r2SCAN meta-GGA gives orthorhombic UCoSi in Pnma (NM calculation) a mean atomic volume of 15.0 Å3/atom.

r2SCAN+D3 gives orthorhombic bismuth selenochloride in Pnma a mean atomic volume of 28.0 Å3/atom.

r2SCAN+rVV10 predicts that monoclinic CrAsTe3 in P21/m has a mean atomic volume of 27.4 Å3/atom.

r2SCAN meta-GGA gives monoclinic Cs3Pb3Bi in P21/m a mean atomic volume of 52.0 Å3/atom.

r2SCAN meta-GGA gives K2Li3FeS4 in C222 a mean atomic volume of 20.9 Å3/atom.

HSE06 hybrid DFT gives PbB6O10 in C2/c a mean atomic volume of 11.8 Å3/atom.

r2SCAN meta-GGA predicts that hexagonal Mn2CuPSe in P-6m2 has a mean atomic volume of 16.6 Å3/atom.

r2SCAN meta-GGA gives triclinic NaMoSi2O6 in P-1 a mean atomic volume of 11.0 Å3/atom.

r2SCAN meta-GGA gives tetragonal LiCo2As2 in I4/mmm a mean atomic volume of 14.8 Å3/atom.

r2SCAN+rVV10 predicts that Li7N2Br in Amm2 has a mean atomic volume of 12.7 Å3/atom.

In the lab, K2CO3 (P21/c) shows a volume of 15.66 Å³/atom (diffraction). r2SCAN meta-GGA predicts that hexagonal dipotassium carbonate in P-62m has a mean atomic volume of 17.2 Å3/atom.

r2SCAN+rVV10 gives orthorhombic RaAu2SnTe4 in I222 a mean atomic volume of 35.4 Å3/atom.

r2SCAN meta-GGA predicts that CsBaAs in P4/nmm has a mean atomic volume of 45.8 Å3/atom.

r2SCAN+D4 predicts that trigonal IrTeI in P-3 has a mean atomic volume of 27.5 Å3/atom.

r2SCAN meta-GGA predicts that orthorhombic MgIn2SiP4 in Pmn21 has a mean atomic volume of 23.3 Å3/atom.

Experiment gives Na2Mo3Te3O16 (C2) a volume of 14.07 Å³/atom (293 K, diffraction). r2SCANh gives Na2Mo3Te3O16 in C2 a mean atomic volume of 14.0 Å3/atom.

r2SCAN+U predicts that trigonal Fe3OsO8 in P-3m1 has a mean atomic volume of 10.7 Å3/atom.

r2SCAN meta-GGA gives trigonal CrVS3 in P-31c a mean atomic volume of 17.5 Å3/atom.

r2SCAN+U predicts that KCoF4 in C2/m has a mean atomic volume of 15.4 Å3/atom.

r2SCAN meta-GGA gives RbMn2N2 in I4/mmm a mean atomic volume of 16.0 Å3/atom.

r2SCAN meta-GGA predicts that Ca3Lu5Ni4Ge12 in Pmmm has a mean atomic volume of 19.4 Å3/atom.

r2SCAN meta-GGA gives Mn10Fe10B19 in P1 a mean atomic volume of 8.4 Å3/atom.

r2SCAN meta-GGA gives rhombohedral ZnMn3O6 in R3 a mean atomic volume of 9.8 Å3/atom.

r2SCAN meta-GGA gives rhombohedral PtTiF6 in R-3 a mean atomic volume of 13.7 Å3/atom.

DFT (PBE) predicts that orthorhombic TaIrBe in Pnma has a mean atomic volume of 13.5 Å3/atom.

r2SCAN meta-GGA predicts that Sr2TeCl2 in P-3m1 has a mean atomic volume of 32.2 Å3/atom.

r2SCAN meta-GGA predicts that monoclinic Sb2SeS2 in P21 has a mean atomic volume of 30.8 Å3/atom.

r2SCAN+rVV10 predicts that rhombohedral Al3PS3 in R-3m has a mean atomic volume of 18.2 Å3/atom.

r2SCAN meta-GGA predicts that AcBC2N2 in P21/m has a mean atomic volume of 13.8 Å3/atom.

r2SCAN meta-GGA predicts that MnPd2Zn in P4/mmm has a mean atomic volume of 14.3 Å3/atom.

r2SCAN+U predicts that monoclinic Mg3Mn2TiO6 in C2 has a mean atomic volume of 10.1 Å3/atom.

r2SCAN meta-GGA predicts that hexagonal LaAu2 in P6/mmm has a mean atomic volume of 24.3 Å3/atom.